Simulation summary

Formula  Space group  lab value  Theory  Theoretical minimum direct band gap [eV]
α-cristobalite SiO$_{2}$  P4$_{1}$2$_{1}$2  SiO2 (P42/mnm): optical gap = 8.75 eV (single crystal, 290 K, optical absorption threshold)  HSE06@PBE  7.569